First-principles data

Crystal & Symmetry & Case & lab value & Theory & Remark & Result \\
\hline
PbMnCl$_{2}$I$_{2}$ & P2/m & freestanding sheet, 1 layer & - & DFT-HSE06 & - & ionization energy 6.81 eV \\
Sb$_{2}$S$_{3}$ & Pnma & - & - & PBE+D3(BJ) & - & mean electron effective mass 0.52 m_e \\
ordered In$_{0.8}$Ga$_{0.2}$As$_{0.4}$Sb$_{0.6}$ & Cm & - & - & DFT-r2SCAN & - & lattice constant a 14.73 Å; lattice constant b 4.439 Å; lattice constant c 10.94 Å \\
Li$_{3}$CrO$_{4}$ & Pmn2$_{1}$ & neutral Li vacancy (site 2 of 2), 32-atom cell & - & DFT-PBEsol & - & net spin moment of the cell 2.997 μB; largest spin moment on one atom 0.719 μB \\
MgAg$_{2}$ & C2/m & - & - & DFT (LDA) & - & density of states within about 0.2 eV of the Fermi level 0.261 states/eV per atom \\
TaWMoN$_{3}$ & P3m1 & - & - & DFT-PBE & - & density of states within about 0.4 eV of the Fermi level 0.469 states/eV per atom \\
AlRhCo$_{2}$ & Pmmm & Ag incorporated on the Rh sublattice, 25% Ag & - & DFT-PBEsol & doubtful & lattice constant b 3.570 Å \\
P & - & Sb substituting for P in a sheet, under +0.8% of biaxial strain in its plane, 12.5% Sb & - & PBE+D3 & doubtful & ionization energy 4.68 eV \\
HfTiSi2 & P21/m & (010) surface, 7.4 Å film & - & DFT-PBEsol & - & work function 3.82 eV \\
PrNi2B2C & I4/mmm & - & - & DFT-PBEsol & - & density of states within about 0.2 eV of the Fermi level 1.668 states/eV per atom; spin polarisation near the Fermi level 72.44 %; largest spin moment on one atom 1.724 μB \\
CoF$_{2}$ & P4$_{2}$/mnm & neutral Co vacancy, 24-atom cell & - & RPBE & - & net spin moment of the cell 23 μB; largest spin moment on one atom 2.950 μB \\
ferroelectric LiNbO$_{3}$ (11$\bar{2}$0) surface & R3c & 5.2 Å film & - & DFT-r2SCAN & - & ionization energy 7.08 eV \\
Te2As2S & C2/m & (010) surface, 3.9 Å film & - & DFT-PBE & - & ionization energy 5.16 eV \\
VCoSi (110) surface & F$\bar{4}$3m & 9.6 Å film & - & DFT-PBEsol & - & work function 4.51 eV \\
AlVC$_{2}$ & P6$_{3}$mc & neutral C interstitial, 32-atom cell & - & DFT-PBEsol & - & calculated gap between filled and empty levels 0.000 eV \\
SnPt$_{2}$S$_{2}$Se$_{4}$ & - & freestanding sheet & - & DFT-PBEsol & - & electron affinity 4.27 eV \\
ZrTe$_{2}$ & P$\bar{3}$m1 & - & - & PBE+D3(BJ) & - & volume 28.4 Å³/atom \\
cubic Li$_{3}$Bi & - & Te incorporated on the Bi sublattice, 1 in 8 & - & DFT-r2SCAN & doubtful: the moment doesn't fit the electron count, so bands are partly filled on this k-mesh & net spin moment of the cell 0.778 μB; largest spin moment on one atom 0.043 μB \\
WMoS2Se2 & Pm & - & WMoS2Se2 (alloy, P63/mmc): optical gap = 1.74 eV (nanostructure, UV-Vis absorbance) & DFT-PBE & - & calculated widest gap near the Fermi level 0.790 eV; calculated gap between filled and empty levels 0.790 eV \\
alpha-quartz SiO$_{2}$ & P3$_{1}$21 & Ga incorporated on the Si sublattice, 1 in 9 & - & DFT-PBEsol & - & net spin moment of the cell 1 μB; largest spin moment on one atom 0.169 μB \\
Ti$_{3}$CN$_{2}$ (001) surface & I4/mmm & 6.4 Å film & - & DFT-PBEsol & - & density of states within about 0.2 eV of the Fermi level 0.313 states/eV per atom \\
ScYN$_{2}$ & P4/mmm & neutral N vacancy (next to 4 Sc and 2 Y), 32-atom cell & - & DFT-PBEsol & - & mean outward shift of the defect site's first shell of neighbours 0.094 Å; largest shift of a host atom 0.142 Å \\
CoCu2 & P-3m1 & - & - & PET-OMat-S (machine-learned potential) & without LO-TO splitting & highest zone-center phonon frequency 244 cm-1 \\
MoAlB MAB phase & Cmcm & (001) surface, 7.7 Å film & - & DFT-r2SCAN & - & density of states within about 0.2 eV of the Fermi level 0.456 states/eV per atom \\